With LDA, we obtain for Li₂SnMoO₆ [R3̄] (biaxially strained by -1.5% in the (0001) plane) a lattice constant a of 4.965 Å, a lattice constant c of 14.09 Å, a density of 5.377 g/cm³, a mean distance to the nearest neighbour of 1.911 Å, a shortest distance from O to its first shell of neighbours of 1.897 Å and a longest distance from O to its first shell of neighbours of 2.039 Å.
With PBE+U, we obtain for BiCrVO₆ [P4₂nm] a lattice constant a of 4.715 Å and a lattice constant c of 9.483 Å.
In the lab, Mn4N (Pm-3m) shows a = 3.857 Å (perovskite) and a density of 6.789 g/cm³ (X-ray density). With PBE, we obtain for ε-tetramanganese nitride (remark: doubtful) a lattice constant a of 3.739 Å, a density of 7.424 g/cm³ and a mean distance to the nearest neighbour of 2.025 Å.
With PBE, we obtain for GaAlNP [R3m] (external pressure of 2.5 GPa) a lattice constant a of 3.517 Å, a lattice constant c of 17.45 Å, a density of 3.778 g/cm³, a mean distance to the nearest neighbour of 2.037 Å, a shortest distance from Ga to its first shell of neighbours of 2.113 Å and a longest distance from Ga to its first shell of neighbours of 2.337 Å.
With r2SCAN, we obtain for In5P2As3 [Imm2] (+1.5% biaxial strain in the (010) plane) a lattice constant a of 4.327 Å, a lattice constant b of 21.11 Å, a lattice constant c of 6.110 Å, a density of 5.120 g/cm³, a mean distance to the nearest neighbour of 2.603 Å and a shortest distance from In to its first shell of neighbours of 2.573 Å.
With PBEsol, we obtain for PtNi₃Si₄ [Pm] (biaxially strained by +1% in the (001) plane) a lattice constant a of 5.245 Å, a lattice constant b of 3.462 Å, a lattice constant c of 5.611 Å, a density of 7.882 g/cm³, a mean distance to the nearest neighbour of 2.305 Å and a shortest distance from Ni to its first shell of neighbours of 2.246 Å.
As measured, Co2Ge (P63/mmc) has a = 3.93, c = 5 Å (NiAs type, composition may deviate from nominal) and a density of 8.91 g/cm³ (hexagonal). Calculations on hexagonal dicobalt germanide with PBEsol yield a lattice constant a of 3.948 Å, a lattice constant c of 4.931 Å, a density of 9.506 g/cm³ and a mean distance to the nearest neighbour of 2.341 Å.
Calculations on CuAu-ordered Ga₀.₅Al₀.₅As with PBE yield a lattice constant a of 4.062 Å, a lattice constant c of 5.732 Å, a density of 4.328 g/cm³, a mean distance to the nearest neighbour of 2.483 Å, a shortest distance from As to its first shell of neighbours of 2.480 Å and a longest distance from As to its first shell of neighbours of 2.491 Å.
With PBE+D3(BJ), we obtain for SnNbS₂Se₂ [P6̄m2] (external pressure of 1.5 GPa) a lattice constant a of 3.482 Å, a lattice constant c of 11.72 Å, a density of 5.852 g/cm³, a mean distance to the nearest neighbour of 2.602 Å and a mean distance from the Sn site to its 6 nearest neighbours of 2.701 Å.
Calculations on ordered Mg₀.₅Zn₀.₅O [P4/mmm] with PBE yield a lattice constant a of 3.040 Å, a lattice constant c of 4.290 Å, a density of 5.096 g/cm³, a mean distance to the nearest neighbour of 2.145 Å, a shortest distance from Mg to its first shell of neighbours of 2.145 Å and a longest distance from Mg to its first shell of neighbours of 2.150 Å.
Calculations on ordered Sn₁.₅Ge₁.₅N₄ [Pm] (biaxially strained by +2.25% in the (001) plane) with PBEsol yield a lattice constant a of 8.470 Å, a lattice constant b of 3.319 Å, a lattice constant c of 8.391 Å, a density of 5.562 g/cm³, a mean distance to the nearest neighbour of 1.907 Å and a shortest distance from Sn to its first shell of neighbours of 1.994 Å.
Calculations on Mn₂Fe₂PdNi₃ [Pmmm] (+0.75% uniaxial strain parallel to [010]) with PBE yield a lattice constant a of 3.534 Å, a lattice constant b of 3.804 Å, a lattice constant c of 7.441 Å, a density of 8.369 g/cm³, a mean distance to the nearest neighbour of 2.534 Å and a shortest distance from Ni to its first shell of neighbours of 2.500 Å.
With PBEsol, we obtain for ordered Hf₀.₅Ti₀.₅CuGe [I4mm] (biaxially strained by +2.4% in the (110) plane) a lattice constant a of 3.713 Å, a lattice constant c of 13.54 Å, a density of 8.879 g/cm³, a mean distance to the nearest neighbour of 2.576 Å, a shortest distance from Cu to its first shell of neighbours of 2.536 Å and a longest distance from Cu to its first shell of neighbours of 2.986 Å.
Experiment gives unstrained Ge2Bi2Te5 (trigonal, P-3m1) a density of 7.28 g/cm³ (87 K, from X-ray cell). With rev-vdW-DF2, we obtain for Ge₂Bi₂Te₅ [R3m] (-1% uniaxial strain parallel to [11̄00]) a lattice constant a of 4.259 Å, a lattice constant c of 54.12 Å, a density of 6.996 g/cm³, a mean distance to the nearest neighbour of 2.979 Å, a shortest distance from Bi to its first shell of neighbours of 3.046 Å and a longest distance from Bi to its first shell of neighbours of 3.288 Å.
Calculations on lithium tellurite (Li₂TeO₃) [C2/c] with PBE+D3(BJ) yield a lattice constant a of 4.999 Å, a lattice constant b of 9.544 Å, a lattice constant c of 13.08 Å, a density of 4.053 g/cm³, a mean distance to the nearest neighbour of 1.900 Å and a β of the conventional cell of 95.51 °.
With rev-vdW-DF2, we obtain for SbFeO₃ [P4mm] a lattice constant a of 3.654 Å, a lattice constant c of 4.782 Å, a density of 5.868 g/cm³ and a mean distance to the nearest neighbour of 1.967 Å.
Calculations on HfWTi2C4 [C2/m] with PBE yield a lattice constant a of 10.34 Å, a lattice constant b of 3.128 Å, a lattice constant c of 5.421 Å, a density of 9.745 g/cm³, a mean distance to the nearest neighbour of 2.182 Å and a β of the conventional cell of 100.2 °.
In experiments on LiMnO2 (C2/m), a = 5.439, b = 2.809, c = 5.388 Å (neutron powder diffraction, on the paper's own axes). In experiments on LiMnO2 (orthorhombic, Pmmn) at ambient pressure, the density is 4.2 g/cm³. Calculations on lithium manganese(III) oxide (LiMnO₂) [C2/m] (external pressure of 10 GPa) with PBEsol yield a lattice constant a of 5.227 Å, a lattice constant b of 2.767 Å, a lattice constant c of 5.586 Å, a density of 4.632 g/cm³, a mean distance to the nearest neighbour of 1.935 Å and a mean distance from the Mn site to its 4 nearest neighbours of 1.901 Å.
Calculations on Fe₃CoNi₂ [C2/m] (biaxially strained by +3% in the (001) plane) with PBE yield a lattice constant a of 8.101 Å, a lattice constant b of 3.710 Å, a lattice constant c of 9.889 Å, a density of 8.226 g/cm³, a mean distance to the nearest neighbour of 2.465 Å and a shortest distance from Ni to its first shell of neighbours of 2.469 Å.
With PBEsol, we obtain for SbCoO₃ [P4mm] (external pressure of 6 GPa) a lattice constant a of 3.618 Å, a lattice constant c of 3.986 Å, a density of 7.277 g/cm³ and a mean distance to the nearest neighbour of 1.916 Å.
Calculations on YScGaN₃ [P3m1] (biaxially strained by -2.4% in the (0001) plane) with PBEsol yield a lattice constant a of 3.155 Å, a lattice constant c of 7.788 Å, a density of 6.075 g/cm³, a mean distance to the nearest neighbour of 2.209 Å, a shortest distance from Y to its first shell of neighbours of 2.322 Å and a longest distance from Y to its first shell of neighbours of 2.328 Å.
With PBE, we obtain for InGaO₃ [Cm] (-2.4% uniaxial strain parallel to [010]) a lattice constant a of 13.03 Å, a lattice constant b of 3.193 Å, a lattice constant c of 6.128 Å, a density of 6.168 g/cm³, a mean distance to the nearest neighbour of 1.965 Å and a shortest distance from O to its first shell of neighbours of 1.900 Å.
In the lab, Na2Mn2O3 (P43212) shows a = 6.42, c = 9.476 Å (293 K, diffraction). Calculations on Na2Mn2O3 [P43212] with PBE+U yield a lattice constant a of 6.490 Å and a lattice constant c of 9.449 Å.
With PBE, we obtain for In2GaAsSb2 [Pm] a lattice constant a of 7.784 Å, a lattice constant b of 4.483 Å, a lattice constant c of 11.01 Å, a density of 5.342 g/cm³, a mean distance to the nearest neighbour of 2.671 Å and a β of the conventional cell of 90.03 °.